Simulation summary

Compound, Space group, Case, Functional, Remark, Result, expt.
ZrHf3Ca4S12, Pm, "neutral S-site vacancy (site 10 of 12), supercell of 40 atoms", PBEsol, doubtful, net spin moment of the cell 0.233 μB; largest spin moment on one atom 0.036 μB, -
CoRh, P6_3/mmc, "(10-10) surface, 9.0 Å slab", vdW-DF2, -, net moment 1.18 μB/atom, -
wurtzite CdTe, -, "neutral Cd-site vacancy, supercell of 36 atoms", PBE+D3(BJ), doubtful, net spin moment of the cell 0.498 μB; largest spin moment on one atom 0.042 μB, -
Ga2Te3, Cc, "(010) surface, 14.2 Å slab", PET-OMAD-S (machine-learned potential), -, surface energy 0.36 J/m2, -
AuAg3, -, "(111) thin film, around 9 angstroms thick, outermost gold swapped out for aluminum", PBEsol, -, work function 4.74 eV, -
CaSO4, F-43m, -, PBEsol+D3(BJ), -, volume 25.2 Å³/atom, CaSO4 (Cmcm): volume = 12.73 Å³/atom (diffraction)
alpha-GeS, -, -, rev-vdW-DF2, -, energy of formation -0.37 eV/atom, "formation enthalpy = -69 kJ/mol, or -0.358 eV/atom (orthorhombic)"
InSe, R3m, "2D form, 1L", LDA, -, hole mass (harmonic mean over directions) 4.059 m_e, -
Ga2PSb, R-3m, -, PBE, -, lattice constant a 3.719 Å; lattice constant c 20.75 Å; density 5.858 g/cm³; mean distance to the nearest neighbour 2.663 Å; shortest distance between two atoms 2.556 Å, -
GaSrSiH, P3m1, "(11-20) surface, 4.2 Å slab", HSE06@PBE, -, theoretical smallest direct gap 1.591 eV, -
tetragonal rutile VO2, -, "(100) surface, 9.1 Å slab", LDA, doubtful: it includes the strain energy of another functional's geometry, surface energy 0.97 J/m2, -
CoFeB2, Pmn2_1, -, PBEsol, -, density of states within about 0.4 eV of the Fermi level 0.671 states/eV per atom; spin polarisation near the Fermi level -52.64 %; largest spin moment on one atom 1.116 μB, -
GeSi5, P-1, "Sn substituting for Ge, 1 in 4", PBE, -, lattice constant a 3.926 Å; lattice constant b 6.802 Å; lattice constant c 10.36 Å; mean distance from the doped site to its 4 nearest neighbours 2.548 Å; change in volume per atom 2.047 %, -
MgGeO3 ilmenite, -, "(0001) surface, 13.8 Å slab", r2SCAN, -, electron affinity 1.59 eV, -
CsPbBr3, I4/mcm, "(100) surface, 12.2 Å film", PET-OMAD-S (machine-learned potential), -, surface energy 0.12 J/m2, -
Zn2SeTe, P3m1, "(11-20) surface, 6.2 Å slab", PBEsol, -, ionization energy 5.65 eV, -
Zn2InAl2GaO8, Cm, -, PBE, -, theoretical band gap 1.76 eV, -
SnSSe, P3m1, "substitutional As impurity at the Se site (site 2 of 3), 1 of 12 replaced", PBEsol+D3(BJ), doubtful: it includes the strain energy of another functional's geometry, substitution energy 1.47 eV, -
alpha-quartz SiO2, P3_221, "(0001) surface, 9.1 Å slab", PBEsol, -, electron affinity 4.66 eV, SiO2 (amorphous): electron affinity = 0.9 eV (298 K)
Sr3AsBr3, Pm-3m, "neutral native Br interstitial, 28-atom supercell, referenced to the pure elements", r2SCAN, -, defect formation energy -0.89 eV, -
AlGa2N3, P3m1, "(11-20) surface, 9.5 Å slab", RPBE, -, electron affinity 3.74 eV, -
ZnO, -, "neutral Zn-site vacancy, 36-atom simulation cell, O-rich chemical potentials", revPBE, doubtful: it includes the strain energy of another functional's geometry, defect formation energy 2.82 eV, -
MgZnSSe, P3m1, "Cl substituting for S (next to 4 Zn), 1 in 12", PET-OMat-S (machine-learned potential), -, substitution energy 0.32 eV, -
Ni2FeMn, Pmmm, "(110) surface, 6.0 Å slab", PBEsol, not the ground state, work function 4.85 eV, -
Pt3TeSe5, P3m1, "neutral Se vacancy (site 5 of 5), 36-atom cell", PBE+D3(BJ), -, density of states within about 0.4 eV of the Fermi level 0.333 states/eV per atom, -
BP, -, "(110) thin film, around 10 angstroms thick, outermost phosphorus swapped out for nitrogen", vdW-DF-cx, -, ionization energy 4.99 eV, -
BaSeO3, P2_1/m, "(010) surface, 11.3 Å slab", PET-OMAD-S (machine-learned potential), -, surface energy 0.47 J/m2, -
HfSiC2, P1, "B substituting for C (site 6 of 8), 1 in 16", optB88-vdW, "doubtful: the moment doesn't fit the electron count, so bands are partly filled on this k-mesh", net spin moment of the cell 0.874 μB; largest spin moment on one atom 0.187 μB, -
ZnSnSeTe, R3m, "(11-20) surface, 6.1 Å slab", PET-OMAD-S (machine-learned potential), -, surface energy 0.40 J/m2, -
dhcp Co, -, -, MEAM (force field), -, volume 11.1 Å³/atom, Co (Fm-3m): volume = 11.17 Å³/atom (diffraction)
B20 NiSi, P213, "(001) surface, 4.5 Å film", r2SCAN, -, work function 4.81 eV, NiSi (Pnma): work function = 4.7 eV
ZnAl2Se4, I-4, -, r2SCAN, -, shear modulus (Hill average) 27.47 GPa; Young's modulus (Hill average) 68.43 GPa; elastic constant C11 65.91 GPa; elastic constant C12 30.97 GPa; elastic constant C13 35.01 GPa; elastic constant C33 70.01 GPa, -